We ran HSE06+D3 on a 2D sheet of Sb2AsSe2 (space group C2/m) (1 layer) and found that its conduction band minimum below the vacuum level is 3.37 eV.
When Al-site Te in TiSi2-type RuAl2 (1 in 32) is calculated with HSE06 (remark: doubtful: the moment doesn't fit the electron count, so bands are partly filled on this k-mesh), the theoretical largest gap near EF is 0.301 eV, the theoretical gap between the highest occupied and lowest unoccupied levels is 0.000 eV, the net spin magnetic moment per cell is 1.25 Bohr magnetons and the largest on-site spin moment is 0.223 Bohr magnetons. Measurements on undoped RuAl2 (Fddd) find a band gap of 0.3 eV (polycrystal, 95% dense, Arrhenius fit of resistivity above 500 K).
When Rh-site Ni in Zr-Nb-Rh compound Zr2NbRh (space group P4/mmm) (1 in 8) is calculated with r2SCAN, the ΔE_sub is 1.07 eV.
When the (110) surface of TaAu5 (space group C2/m) (11.1 Å film) is calculated with r²SCAN+rVV10, the surface energy σ is 1.65 J m⁻².